As6 Ga7 N1 (I-4m2) / mBEEF / computed direct band gap 0.470 eV
H1 K1 S1 (P21/m) / r²SCAN / computed direct band gap 3.884 eV
Cd1 Pb3 S2 Se2 (R3m), +3.6% shear, axes [11-20] and [1-100] / HSE06 / computed direct band gap 1.088 eV / strain energy E_s 1.539 meV per atom / shear stress τ 0.391 GPa
Ba2 O7 P2 (C2/m) / HSE06 / computed direct band gap 6.706 eV
Al3PAsSb (C222), -3% uniaxial strain along [010], other dimensions held / HSE06 / computed direct band gap 1.766 eV
Nb1 O4 Y1 (F-43m) / HSE06 / computed direct band gap 6.141 eV / modulus of rigidity (Hill average) 10.07 GPa / VRH-averaged elastic modulus E 28.80 GPa / elastic modulus C11 77.93 GPa / elastic modulus C12 64.78 GPa / elastic modulus C44 13.39 GPa [experiment: Nb1 O4 Y1 (monoclinic fergusonite, C2/c): band gap = 4.55 eV (powder, UV-vis diffuse reflectance)]
Al2 P1 Sb1 (P3m1), under biaxial strain of +3% in the (0001) plane / SCAN0 / computed direct band gap 1.604 eV / strain energy E_s 21.07 meV per atom / average in-plane stress (σ_xx + σ_yy)/2 (tensile > 0) 4.453 GPa
K2 O8 Pb1 Se2 (R-3m), under biaxial strain of -1.6% in the (11-20) plane / TPSSh / computed direct band gap 5.266 eV
Mg2HgZnS4 (P-4m2) / HSE06 / computed direct band gap 2.653 eV / m_h* (harmonic average over directions) 0.584 m₀
La2 O6 Sr1 Ti1 (C2/m) / r2SCAN0 / computed direct band gap 5.965 eV
KNaAg2Te2 (P-3m1) / HLE17 / computed direct band gap 1.356 eV
LiBa4CuC2O10 (I-42m), +1.5% uniaxial strain along [100] / M06-2X / computed direct band gap 6.531 eV
Cd3 Hg1 Te6 Zn2 (Cm), (100) in-plane biaxial strain of +3%, no out-of-plane cell relaxation / HISS / computed direct band gap 1.460 eV / strain energy E_s 16.83 meV per atom / average in-plane stress (σ_xx + σ_yy)/2 (tensile > 0) 2.591 GPa
As2 Be1 Si1 (Pna21) / TASK / computed direct band gap 1.914 eV
Cs1 F5 K1 O1 Rb1 Ti1 (Imm2) / HSE06 / computed direct band gap 6.313 eV
Ge3 O8 Sn1 (P2/m) / r²SCAN / computed direct band gap 2.091 eV
t-HfO2, under biaxial strain of -3.6% in the (001) plane / BEEF-vdW / computed direct band gap 4.903 eV [experiment: unstrained HfO2 (phase not stated): smallest direct gap = 5.9 eV]
tetragonal PtS, (110) in-plane biaxial strain of -2.4%, no out-of-plane cell relaxation / optB86b-vdW / computed direct band gap 0.634 eV [experiment: unstrained PtS (P42/mmc): optical gap = 0.8 eV (300 K, direct)]
ZrAuAl (F-43m) / r²SCAN / computed direct band gap 0.741 eV
H2 I1 Rb1 S1 (Pmma) / r²SCAN / computed direct band gap 4.377 eV
O7 Sr2 Ta2 (Cmcm), +2.25% shear, axes [100] and [001] / RS-DDH / computed direct band gap 5.153 eV [experiment: unstrained O7 Sr2 Ta2 (Cmcm): band gap = 4.6 eV]
Ba1 Sr1 Te2 (P4/mmm), uniaxial strain ε = -1% along [001] / r²SCAN / computed direct band gap 2.015 eV
As1 Cs2 F5 (I4mm) / GW (G0W0 from LDA) / computed direct band gap 7.639 eV
Zn7Se2Te5 (R3m) / HSE06 / computed direct band gap 1.495 eV / m_h* (harmonic average over directions) 0.296 m₀
Ag1 In1 Te2 (I-42d) / HSE06 / computed direct band gap 0.990 eV [experiment: smallest direct gap = 1.12 eV (300 K, absorption)]
4H-SnS2, +1.12% shear, axes [1-100] and [0001] / DD-r2SCANH / computed direct band gap 2.620 eV [experiment: unstrained SnS2 (CdI2 type, P-3m1): smallest direct gap = 2.88 eV (single crystal, forbidden direct transitions, optical absorption)]
MgCd2Zn3S6 (Cm) / r²SCAN / computed direct band gap 2.212 eV
Mg3 O8 Sn2 Zn1 (R-3m) / PBEsol+D3 / computed direct band gap 1.308 eV
Cl2 Cu1 K1 (R-3m), under biaxial strain of +1% in the (0001) plane / PBEsol / computed direct band gap 3.297 eV
PbCd2ZnSe4 (Pm) / PBEsol / computed direct band gap 1.198 eV
Al2 As3 Ga1 (P63mc) / LDA / computed direct band gap 0.928 eV
Bi2 Mg1 (I4122) / HSE06 / computed direct band gap 0.650 eV